{"formula": "tetragonal BaSr₃Ni₄Si₄", "sg": "I4mm", "xc": "optPBE-vdW", "average volume per atom [Å3/atom]": 24.3}
{"formula": "Y4CNS2", "sg": "P2/m", "xc": "rev-vdW-DF2", "average volume per atom [Å3/atom]": 18.1}
{"formula": "rock-salt SrO", "sg": "Fm3̄m", "expt.": "volume = 17.19 Å³/atom (298 K, diffraction)", "xc": "PBEsol", "average volume per atom [Å3/atom]": 16.9}
{"formula": "tetragonal Zn₅AuCu₂", "sg": "I4/mmm", "xc": "r2SCAN+SOC", "average volume per atom [Å3/atom]": 13.6}
{"formula": "orthorhombic Ca₂Ag₅AuGa₄", "sg": "Immm", "xc": "PBEsol", "average volume per atom [Å3/atom]": 19.0}
{"formula": "tetragonal CaAg₂GaS₄", "sg": "I4̄2m", "xc": "MACE-MPA-0 (machine-learned potential)", "average volume per atom [Å3/atom]": 21.3}
{"formula": "monoclinic ordered In₀.₆₂₅Al₀.₃₇₅Sb", "sg": "Cm", "xc": "HSE06", "average volume per atom [Å3/atom]": 32.8}
{"formula": "tetragonal WOCl₄", "sg": "I4", "case": "(001)-plane biaxial strain: +1%", "expt.": "unstrained WOCl4 (I4): volume = 23.94 Å³/atom (diffraction)", "xc": "LDA", "average volume per atom [Å3/atom]": 21.0}
{"formula": "tetragonal RbKNa₂S₂", "sg": "P4mm", "xc": "vdW-DF", "average volume per atom [Å3/atom]": 28.6}
{"formula": "rhombohedral NbRu₃", "sg": "R3̄m", "xc": "HSEsol", "average volume per atom [Å3/atom]": 14.0}
{"formula": "tetragonal LiLa₂AuO₂Te₂", "sg": "P4̄m2", "case": "(001)-plane biaxial strain: -0.75%", "xc": "MS-B86bl", "average volume per atom [Å3/atom]": 21.5}
{"formula": "WAl3", "sg": "Pm-3m", "xc": "PBEsol", "average volume per atom [Å3/atom]": 15.0}